First-principles data

ZnGe4P2 (I41/amd) was studied in r2SCAN+rVV10, where its modulus of elasticity in shear equals 53 GPa and its Young's modulus equals 130 GPa.
Al8Si15As9 (P-4m2) was studied in r2SCAN meta-GGA, where its modulus of elasticity in shear equals 45 GPa and its Young's modulus equals 114 GPa.
wurtzite gallium nitride (P6₃mc, #186) was studied in HSE06 hybrid DFT, where its calculated direct band gap equals 3.20 eV and its calculated energy gap including spin-orbit interaction equals 3.19 eV. Measurements on it find a band gap of 3.4 eV (hexagonal) and a band gap of 3.42 eV (wurtzite).
Within HSE06 hybrid DFT, Ba₂GaTaO₆ (Fm3̄m, #225) is found to have a calculated direct band gap of 5.58 eV, a calculated energy gap including spin-orbit interaction of 5.48 eV, a mass density of 7.91 g/cm3 and an E_hull (compound itself excluded from the hull) of 6 meV/atom.
AgCuSb2S4 (P21/m) was studied in HSE06 with spin-orbit coupling, where its calculated band gap Eg equals 1.56 eV.
Sr₇Bi₂F₁₀ (I4/mmm, #139) was studied in r2SCAN meta-GGA, where its ΔHf equals -3.58 eV/atom.
Within AMSET without the carriers' screening of phonons (r2SCAN's bands fitted to HSE06's, with spin-orbit coupling), kesterite Ag₂ZnSnTe₄ (temperature: 600, bands: hse06, carriers: holes, doping: 19) is found to have an AMSET thermopower at 600 K for 10¹⁹ cm⁻³ hole doping of 350 μV/K.
Zr4RhH12 (Im-3m) was studied in r2SCAN meta-GGA, where its maximum local magnetic moment equals 0.28 μ_B, its saturation magnetisation μ_0M_s equals 0.00 T, its absolute value of the spin polarization at EF equals 0.00 % and its FM stabilisation energy against the most favourable competing order equals -21.1 meV per magnetic atom.
Within r2SCAN meta-GGA, BaY₄Ga₂Te₄ (P6₃/mmc, #194) is found to have a ΔHf of -1.43 eV/atom.
SnB2O3F2 (P31m) was studied in rev-vdW-DF2, where its mean atomic volume equals 10.5 A^3/atom.
Within HSE06 hybrid DFT, GeAs₂Te₄ (Cm, #8) is found to have a calculated band gap Eg of 0.50 eV.
Within r2SCAN+U, Cu3Fe4AuO8 (R-3m) is found to have a bulk modulus B0 of 161 GPa.
KCuRh₂O₄ (P3̄m1, #164) (temperature: 300) was studied in Boltzmann equation in PET-MAD, on a structure that the potential relaxed and DFT didn't, where its orientationally averaged κph at room temperature from the BTE with MLIP force constants equals 33.44 W/m-K, its phonon thermal conductivity in the direction of highest conductivity at room temperature from Boltzmann transport calculations with an ML potential equals 43.08 W/m-K, its lowest directional lattice thermal conductivity at room temperature from the Boltzmann transport equation with a machine-learning interatomic potential equals 14.17 W/m-K, its lattice thermal conductivity anisotropy ratio κ_max/κ_min at room temperature (BTE, machine-learned potential) equals 3.04, its MLIP-BTE average κ_lat at room temperature with no isotope scattering equals 34.89 W/m-K and its mean relative phonon linewidth at room temperature (BTE, machine-learning potential) equals 0.80 %.
Within r2SCAN meta-GGA, K₄LiMgTaNiAs₄ (I222, #23) is found to have a modulus of elasticity in shear of 19 GPa and a Young's modulus of 48 GPa.
MgAu₂O₄ (I4₁/a, #88) was studied in r2SCANh, where its mean atomic volume equals 11.8 A^3/atom.
ReAlSi (Fdd2) was studied in r2SCAN meta-GGA, where its modulus of elasticity in shear equals 143 GPa and its Young's modulus equals 356 GPa.
The (001) surface of TiMoC2 (I41/amd) was studied in r2SCAN meta-GGA, where its vacuum work function equals 4.01 eV.
Li₁₁Nb₁₂O₃₆ (P1, #1) was studied in HSE06 hybrid DFT, where its calculated direct band gap equals 2.55 eV.
SnB₄S₇ (Pmn2₁, #31) was studied in r2SCAN meta-GGA, where its ion-clamped dielectric constant (r²SCAN) equals 7.07.
lanthanum cobaltite (R3̄c, #167) (temperature: 300, grain: 20) was studied in Boltzmann equation in PET-MAD, on a structure that the potential relaxed and DFT didn't, where its wave-like tunneling fraction of κL at room temperature from the Boltzmann transport equation with a machine learning potential equals 20.96 %, its Γ_4ph/Γ_total of heat-carrying modes (300 K, BTE, ML potential) equals 19.7 %, its phonon MFP at 50% of cumulative κL at room temperature from the Boltzmann transport equation with an MLIP equals 1.8 nm, its aa component of the lattice thermal conductivity tensor at room temperature (phonon Boltzmann equation, ML interatomic potential) equals 1.79 W/m-K, its phononic thermal conductivity κph parallel to the crystallographic b axis at room temperature from the BTE with a machine learning potential (MLP) equals 1.79 W/m-K and its κL along c at room temperature (MLIP-BTE) equals 2.37 W/m-K. In experiments on LaCoO3 (R-3c), the thermal conductivity is 1 W/(m K) (300 K).
Tl₂In₁₀Sn₃Te₁₉ (C2, #5) was studied in r2SCAN+rVV10, where its bulk modulus B0 equals 18 GPa.
Zn₂TiGeN₄ (I4̄, #82) was studied in HSE06 hybrid DFT, where its calculated direct band gap equals 4.28 eV, its mass density equals 5.46 g/cm3 and its E_hull (compound itself excluded from the hull) equals 30 meV/atom.
Within r2SCAN+rVV10, GaAl₂As₃ (I4̄m2, #119) is found to have a calculated band gap Eg of 1.72 eV.
Within r2SCAN+rVV10, RuInGa₂ (Pmn2₁, #31) is found to have a calculated band gap Eg of 0.48 eV.
Be₃SeS₂ (Imm2, #44) was studied in HSE06 hybrid DFT, where its mean atomic volume equals 15.2 A^3/atom.
Within r2SCAN meta-GGA, magnesium polonide (Fm3̄m, #225) is found to have a mean atomic volume of 28.9 A^3/atom.
Within r2SCAN meta-GGA, orthorhombic-I zirconium dioxide is found to have a modulus of elasticity in shear of 112 GPa and a Young's modulus of 288 GPa. Experiment gives ZrO2 (P21/c) a Young's modulus of 244 GPa (powder, compiled measurements extrapolated to zero porosity). Experiment gives ZrO2 (monoclinic, P21/c) a shear modulus of 96.5 GPa.
LuTiO3 (Pnma) was studied in r2SCAN+U, where its bulk modulus B0 equals 189 GPa.
Within Boltzmann equation in r2SCAN, Be₂SnGeP₄ (P4̄m2, #115) (temperature: 300) is found to have a mean phonon thermal conductivity at room temperature calculated with the r2SCAN functional of 48.5 W/m-K, a smallest principal value of the lattice thermal conductivity tensor at room temperature from the Boltzmann transport equation with r²SCAN of 27.64 W/m-K, an anisotropy factor κ_lat(max)/κ_lat(min) at room temperature from the BTE with the r2SCAN meta-GGA of 2.13, a r2SCAN Boltzmann-equation mean phonon linewidth relative to frequency at room temperature of 0.31 % and a fractional contribution of intermode tunnelling to κph at room temperature from the phonon Boltzmann equation in r2SCAN of 0.18 %.
YInO2 (R3m) was studied in HSE06 with spin-orbit coupling where it matters, at 300 K, where its HSE06 hole DOS mass equals 3.19 m0.
Within r2SCAN meta-GGA, the (10-11) surface of La12Sc7Ga12SbO48 (R-3) (remark: may be polar) is found to have a specific surface energy of 1.47 J m⁻².
Within r2SCAN meta-GGA, V₄ZnGa₉ (Cmmm, #65) is found to have a mean atomic volume of 15.4 A^3/atom.